AgPHSF in P2₁/c, monoclinic, Pd_Ag / r2SCAN, against HSE06's band edges / donor ionization energy: 2.32 eV / defect acceptor level above the valence band edge: 1.26 eV / min(ET − EV, EC − ET) for the deepest defect level: 1.26 eV / acceptor-related photoluminescence band maximum ħω_max: 1.10 eV / classical energy barrier to non-radiative capture at the defect: 0.31 eV
Tl2Ag2HfTe4 in P42/mcm / r2SCAN+rVV10 / heat of formation: -0.45 eV atom⁻¹
CsLaY₂F₁₀ (cesium lanthanum yttrium fluoride) in I4/mmm, tetragonal, (1 0 1)-oriented surface / band alignment in G0W0 (on r2SCAN's bands) / G0W0 ionization potential of the most stable surface: 11.11 eV / G0W0 electron affinity of the most stable surface: -0.58 eV
InGa₂Te₃ (indium gallium telluride) in C2/m, monoclinic / r2SCAN+rVV10 / D_calc: 5.44 g/cm³ / ΔE vs. competing phases: 17 meV per atom / atomisation energy per atom: 3.09 eV atom⁻¹
Y₄Ga₃Te (yttrium gallium telluride) in Cmcm, orthorhombic / DFT (r2SCAN) / V/N: 25.2 A^3/atom
Yb₅Te₄S in R-3m, rhombohedral / r2SCAN+rVV10 / V/N: 28.2 A^3/atom
(1 1 0)-oriented SnGe₂₅Si₁₄ surface in P-4, tetragonal / DFT (r2SCAN) (remark: may be polar) / surface energy γ: 1.31 J m-2
Rh2(TeO3)3 in P63/m / DFT (r2SCAN) / calculated band gap Eg: 1.78 eV
BeSiAs₂ in Pca2₁, orthorhombic, Hᵢ / r2SCAN+rVV10, against HSE06's band edges / min(ET − EV, EC − ET) for the deepest defect level: 0.62 eV / donor ionization energy: 1.05 eV / defect acceptor level above the valence band edge: 0.62 eV / formation energy of H_i⁺ at the VBM: 1.44 eV
(10-10)-oriented Ge₂Nb₉S₆ surface in P-62m, hexagonal / DFT (PBEsol) / work function Φ: 4.35 eV
TiNdSbO₆ in P-1, triclinic, gap: HSE06, wavelength: 589, thickness: 500 / r2SCAN with independent particles and HSE06's gap, at long wavelengths / long-wavelength refractive index (IPA): 2.00 / Δn(ω→0) in the IPA: 0.087
intermetallic RbBa₃Pt₈ in R3m, rhombohedral / DFT (r2SCAN) / V/N: 21.1 A^3/atom
Al₁₂K₃O₄N₁₀ in P-42m, tetragonal / r2SCAN+rVV10 / heat of formation: -1.81 eV atom⁻¹
Hg₃₂Be₆GeTcSe₄₀ in P-4, tetragonal / r2SCAN+rVV10 / heat of formation: -0.29 eV atom⁻¹
CsWS₃ (cesium tungsten sulfide) in Immm, orthorhombic / r2SCAN+rVV10 / bulk modulus K: 13 GPa
In₆PtPd₄Ni₁₃N₄ in Pmm2, orthorhombic / DFT (r2SCAN) / D_calc: 10.04 g/cm³ / ΔE vs. competing phases: 57 meV per atom / atomisation energy per atom: 4.33 eV atom⁻¹ / DOS at the Fermi level: 0.41 per eV per atom
Sr₃C₄Te in C2/m, monoclinic / DFT (r2SCAN) / modulus of rigidity (G): 14 GPa / Young's modulus: 38 GPa
SnSe in R3m / r2SCAN+rVV10 / V/N: 27.0 A^3/atom; vs experiment: SnSe (Fm-3m): volume 27.27 Å³/atom (diffraction)
AcWN3 in P4mm, (210) surface / DFT (r2SCAN) / surface energy γ: 1.42 J m-2
Zn₂In₂N₃ (zinc indium nitride) in P-3m1, trigonal / hybrid DFT (HSE06) / calculated band gap Eg: 0.00 eV
intermetallic Ca₆Cu₁₆Al₇ in Fm-3m, cubic / DFT (r2SCAN) / total magnetic moment per atom: 0.00 Bohr magnetons per atom
half-Heusler lithium zinc nitride / DFT (r2SCAN) / total magnetic moment per atom: 0.00 Bohr magnetons per atom
RbIn2Te4 in Cmce / r2SCAN+rVV10 / elongation of the crystal's equilibrium form: 1.61 / flatness of the equilibrium crystal shape: 1.01 / percentage area of the main crystallographic form in the equilibrium habit: 29 % / Wulff-shape surface energy Σγ_hkl A_hkl/ΣA_hkl: 0.30 J m-2 / formation energy of a 5-nanometer particle: -0.525 eV atom⁻¹ / sphericity of the Wulff shape: 0.90
Ba₃WN₄ (barium tungsten nitride) in Pbca, orthorhombic / DFT (r2SCAN) / V/N: 21.7 A^3/atom